First-principles data

| compound | symmetry | system | experiment | functional | remark | result |
|---|---|---|---|---|---|---|
| PtNiSi (platinum nickel silicide) | F-43m | pressure: 5 GPa | - | MACE-MPA-0 (machine-learned potential) | - | lowest optical phonon at the zone centre (negative if imaginary) 155.1 cm⁻¹ |
| PtPd2CoSi4 (platinum palladium cobalt silicide) | Pm | - | - | DFT-LDA | - | formation energy -0.66 eV per atom |
| 21R-CSi | R3m | - | CSi (cubic, F-43m): smallest direct gap = 6.0 eV (300 K) | DFT (PBEsol) | - | computed smallest direct gap 2.837 eV |
| YGa2Al3N6 (yttrium gallium aluminum nitride) | P3m1 | - | - | DFT (PBE) | - | hole mass (harmonic mean over directions) 0.865 m_e |
| HfTaAlC (hafnium tantalum aluminum carbide) | P-3m1 | - | - | DFT (PBE) | - | lattice constant a 3.186 Å; lattice constant c 14.15 Å; density 10.64 g/cm³; mean distance to the nearest neighbour 2.387 Å; shortest distance from Al to its first shell of neighbours 2.886 Å; longest distance from Al to its first shell of neighbours 3.186 Å |
| Pt2Si (platinum silicide) | Pnma | fixed Ni2Si cell | - | DFT (PBEsol) | - | mean distance to the nearest neighbour 2.270 Å; mean distance from the Pt site to its 13 nearest neighbours 2.528 Å |
| Al2TaCo3 intermetallic | Cm | - | - | DFT-LDA | - | density of states within about 0.4 eV of the Fermi level 1.001 states/eV per atom; largest spin moment on one atom 0.000 μB |
| wurtzite AsGa | - | - | AsGa (F-43m): volume = 22.59 Å³/atom (diffraction) | PET-OMat-S+D3(BJ) (machine-learned potential) | - | volume 23.0 Å³ per atom |
| Nb2MoReS8 (niobium molybdenum rhenium sulfide) | Pmm2 | [100] axis strained uniaxially by +0.8% | - | DFT-LDA | - | density of states within about 0.4 eV of the Fermi level 0.246 states/eV per atom |
| cristobalite-type BO4P | I-4 | -1.5% strain along [110], no Poisson relaxation | unstrained BO4P (high-cristobalite type, I-4): refractive index = 1.597 (at 589 nm, mean index); unstrained BO4P (tetragonal I-4): electronic permittivity = 2.7 (single crystal, in the basal plane, 300 K, FTIR reflectivity) | r2SCAN meta-GGA | - | lowest optical phonon at the zone centre (negative if imaginary) 240.6 cm⁻¹; mean electronic relative permittivity 2.547; long-wavelength refractive index (mean over directions) 1.596 |
| ScNbPt2 | Amm2 | - | - | MACE-MPA-0 (machine-learned potential) | - | shear modulus (Hill average) 31.70 GPa; Young's modulus (Hill average) 88.98 GPa; Poisson's ratio (Hill average) 0.404; longitudinal speed of sound in a polycrystal 3.965 km/s; transverse speed of sound in a polycrystal 1.595 km/s; elastic Debye temperature 206.8 K |
| simple cubic Sb | - | - | volume = 31.55 Å³/atom (diffraction) | r2SCAN+D3(BJ) | - | volume 28.6 Å³ per atom |
| rhombohedral GeTe | - | ε_biax = +0.75% in the (0001) plane | - | DFT (PBE) | - | computed smallest direct gap 0.758 eV |
| AsGaInSb | Pmm2 | [100] axis strained uniaxially by +2.4% | - | DFT-LDA | - | computed band gap 0.00 eV |
| anatase-type O2Zr | I4_1/amd | ε_biax = +1% in the (001) plane | - | r2SCAN meta-GGA | - | energy relative to the unstrained cell 2.369 meV/atom; mean in-plane stress, positive in tension 2.628 GPa |
| L12 Fe3Pd | - | - | - | DFT (PBE) | - | net magnetic moment 2.13 μB per atom |
| Ru3Ir2Co | P-3m1 | - | - | DFT (PBE) | - | density of states within about 0.2 eV of the Fermi level 1.062 states/eV per atom; spin polarisation near the Fermi level -7.87 %; largest spin moment on one atom 1.283 μB |
| Ca4Ni3C5 (calcium nickel carbide) | C2/m | - | - | DFT (PBE) | - | largest spin moment on one atom 0.000 μB |
| Gd2LaAu4Al4 intermetallic | Immm | - | - | PBE+U | - | formation energy -0.68 eV per atom |
| AgGaTe2 | I-42d | - | longitudinal speed of sound = 2.99 km/s, Debye temperature = 212 K (chalcopyrite) | r2SCAN meta-GGA | - | elastic constant C33 58.70 GPa; elastic constant C44 24.21 GPa; Poisson's ratio (Hill average) 0.329; longitudinal speed of sound in a polycrystal 3.460 km/s; transverse speed of sound in a polycrystal 1.747 km/s; elastic Debye temperature 186.2 K |
| MnFeCo6 intermetallic | P4/mmm | -2.4% strain along [110], no Poisson relaxation | - | DFT-LDA | doubtful | energy relative to the unstrained cell 10.64 meV/atom |
| MgGaAlSe4 (magnesium gallium aluminum selenide) | I-4 | pressure: 4 GPa | - | AM05 | - | volume 23.1 Å³ per atom |
| SSeZr | P6_3mc | - | - | vdW-DF-cx | - | volume 23.8 Å³ per atom |
| ordered In0.75Ga0.25Se | P3m1 | +2% strain along [11-20], no Poisson relaxation | - | PBE+D3(BJ) | - | computed smallest direct gap 0.184 eV |